Computed values

Formula & Symmetry & System & experimental value & Method & Result \\
\hline
spinel MgRh$_{2}$O$_{4}$ & - & - & a = 8.53 Å (spinel) & DFT (PBE) & a-axis length 8.622 Å; D$_{calc}$ 6.096 g/cm3; mean nearest-neighbour distance 2.036 Å; mean nearest-neighbour (NN) distance of magnesium for a coordination number of 4 2.022 Å \\
Ba$_{2}$SrZr$_{3}$O$_{9}$ & P-3m1, #164 & $\mathrm{La_{Ba}}$ center, 1 in 4 & - & DFT (PBE) & a-axis length 5.952 Å; lattice constant c 7.294 Å; avg. dopant–NN distance (12 neighbors) 2.952 Å; change in average atomic volume -0.443 % \\
4H-SiC & - & $\mathrm{P_{C}}$ center (site 2 of 2), 1 in 16 & - & DFT (PBEsol) & a-axis length 3.118 Å; lattice constant c 10.21 Å; avg. dopant–NN distance (4 neighbors) 2.168 Å; change in average atomic volume 3.757 % \\
Mo$_{3}$SnS$_{8}$ & P-6m2, #187 & - & - & rev-vdW-DF2 & a-axis length 3.276 Å; lattice constant c 24.41 Å \\
OsFeSb$_{3}$As & Pm, #6 & - & - & DFT (PBEsol) & a-axis length 5.740 Å; unit-cell edge length b 3.119 Å; lattice constant c 6.432 Å; β (conventional cell) 91.14 deg \\
tausonite (SrTiO$_{3}$) & - & $\mathrm{N_{O}}$ center, 1 in 24 & - & DFT (PBEsol) & a-axis length 3.898 Å; avg. dopant–NN distance (2 neighbors) 1.953 Å; change in average atomic volume 0.528 % \\
TiSiC$_{2}$ & P3m1, #156 & $\mathrm{P_{C}}$ center (site 6 of 8), 1 in 24 & - & DFT (PBEsol) & a-axis length 3.201 Å; lattice constant c 21.35 Å; avg. dopant–NN distance (4 neighbors) 2.273 Å; change in average atomic volume 2.350 % \\
Fe$_{4}$SbAs & P4mm, #99 & - & - & DFT (PBEsol) & a-axis length 3.730 Å; lattice constant c 5.865 Å; D$_{calc}$ 8.551 g/cm3; mean nearest-neighbour distance 2.451 Å; mean nearest-neighbour (NN) distance of antimony for a coordination number of 9 2.599 Å \\
ZnSiO$_{3}$ & R32, #155 & - & - & DFT (PBE) & a-axis length 4.971 Å; lattice constant c 12.90 Å \\
MgO & Fm-3m & F substituting for O, 6.25% F & - & r2SCAN meta-GGA & a-axis length 4.242 Å; avg. dopant–NN distance (6 neighbors) 2.211 Å; change in average atomic volume 3.442 % \\
Cs$_{4}$CdAsP & R3m, #160 & $\mathrm{Zn_{Cd}}$ center, 1 in 4 & - & DFT (PBEsol) & a-axis length 6.165 Å; lattice constant c 28.13 Å; avg. dopant–NN distance (2 neighbors) 2.255 Å; change in average atomic volume -1.263 % \\
K$_{2}$SnAs$_{2}$ & C2/c, #15 & $\mathrm{Bi_{Sn}}$ center, 1 in 6 & - & r2SCAN meta-GGA & a-axis length 10.09 Å; unit-cell edge length b 13.54 Å; lattice constant c 6.993 Å; avg. dopant–NN distance (4 neighbors) 2.801 Å; change in average atomic volume 1.376 % \\
α-GeSe & Pnma, #62 & - & a = 10.82, b = 3.85, c = 4.4 Å (diffraction, on the paper's own axes), density 5.52 g/cm³ (orthorhombic) & rev-vdW-DF2 & a-axis length 11.07 Å; unit-cell edge length b 3.898 Å; lattice constant c 4.373 Å; D$_{calc}$ 5.336 g/cm3; mean nearest-neighbour distance 2.585 Å; mean layer spacing 5.534 Å \\
NaSrAs & P-62m, #189 & - & a = 7.829, c = 4.585 Å (diffraction) & DFT (PBEsol) & a-axis length 7.774 Å; lattice constant c 4.556 Å; D$_{calc}$ 3.876 g/cm3; mean nearest-neighbour distance 3.058 Å; smallest interatomic separation 2.955 Å \\
B2 MgY & Pm-3m & - & a = 3.76 Å (CsCl type) & DFT (PBE) & a-axis length 3.799 Å; D$_{calc}$ 3.429 g/cm3; mean nearest-neighbour distance 3.290 Å; smallest interatomic separation 3.290 Å \\
ZrCuSi$_{2}$ & P4/nmm, #129 & $\mathrm{Ta_{Zr}}$ center, 25% Ta & - & r2SCAN meta-GGA & a-axis length 3.653 Å; lattice constant c 9.006 Å; avg. dopant–NN distance (12 neighbors) 2.813 Å; change in average atomic volume -2.911 % \\
HfNb$_{2}$CN$_{2}$ & P-3m1, #164 & $\mathrm{Ta_{Hf}}$ center, 1 in 4 & - & DFT (PBEsol) & a-axis length 3.138 Å; lattice constant c 7.680 Å; avg. dopant–NN distance (6 neighbors) 2.210 Å; change in average atomic volume -0.635 % \\
2H-WSSe & - & - & - & PBE+D3(BJ) & a-axis length 3.216 Å; lattice constant c 12.44 Å; D$_{calc}$ 8.794 g/cm3; mean nearest-neighbour distance 2.452 Å; mean layer spacing 6.218 Å \\
Cu3N & Pm-3m & - & a = 3.817 Å (anti-ReO3) & r2SCAN meta-GGA & a-axis length 3.796 Å \\
PbSnSe$_{2}$ & P4/nmm, #129 & - & - & DFT (PBE) & a-axis length 4.327 Å; lattice constant c 12.31 Å; D$_{calc}$ 6.973 g/cm3; mean nearest-neighbour distance 3.006 Å; smallest interatomic separation 2.951 Å \\
HfZr$_{3}$O$_{8}$ & P-42m, #111 & - & - & r2SCAN meta-GGA & a-axis length 5.081 Å; lattice constant c 5.212 Å \\
YSc$_{4}$GaN$_{6}$ & P2/m, #10 & $\mathrm{Zr_{Sc}}$ center (site 1 of 2), 25% Zr & - & DFT (PBEsol) & a-axis length 5.544 Å; unit-cell edge length b 3.190 Å; lattice constant c 7.886 Å; avg. dopant–NN distance (6 neighbors) 2.231 Å; change in average atomic volume 1.063 % \\
zinc-blende AlAs & F-43m & Eu substituting for Al, 1 in 27 & - & DFT (PBE) & a-axis length 5.765 Å; avg. dopant–NN distance (4 neighbors) 2.814 Å; change in average atomic volume 1.925 % \\
Sc$_{3}$Ga$_{2}$AlN$_{6}$ & Cm, #8 & $\mathrm{O_{N}}$ center (site 4 of 6), 1 in 18 & - & DFT (PBE) & a-axis length 11.58 Å; unit-cell edge length b 3.393 Å; lattice constant c 7.805 Å; avg. dopant–NN distance (4 neighbors) 2.124 Å; change in average atomic volume -0.692 % \\